Benchmark for β-LiAg (Pm-3m)

### Density
| source | value | notes |
|---|---|---|
| measured | 5.99 g/cm³ | CsCl type |
| PBE | 5.95 g/cm³ | calculated |
| r2SCAN | 6.14 g/cm³ | calculated |
| PBEsol | 6.34 g/cm³ | calculated |

### Volume
| source | value | notes |
|---|---|---|
| measured | 15.90 Å³/atom | diffraction |
| PET-MAD-S 1.6 (machine-learned potential) | 15.61 Å³/atom | calculated |
| r2SCAN+D3(BJ) | 14.85 Å³/atom | calculated |
| PBEsol+U | 14.9 Å³/atom | calculated |
| MS2 | 15.25 Å³/atom | calculated |
| vdW-DF-C09 | 14.96 Å³/atom | calculated |
| PBE | 16.02 Å³/atom | calculated |
| TPSS | 15.3 Å³/atom | calculated |
| PBEsol+D3(BJ) | 13.9 Å³/atom | calculated |
| PBE+D3(BJ) | 14.62 Å³/atom | calculated |
| AM05 | 15.11 Å³/atom | calculated |
| r2SCAN | 15.54 Å³/atom | calculated |
| PBEsol | 15.03 Å³/atom | calculated |
| LDA | 14.21 Å³/atom | calculated |
| vdW-DF | 16.66 Å³/atom | calculated |

### Lattice constant a
| source | value | notes |
|---|---|---|
| measured | 3.17 Å | β, CsCl type, 298 K |
| r2SCAN | 3.136 Å | calculated |
| PBE | 3.176 Å | calculated |
| PBEsol | 3.109 Å | calculated |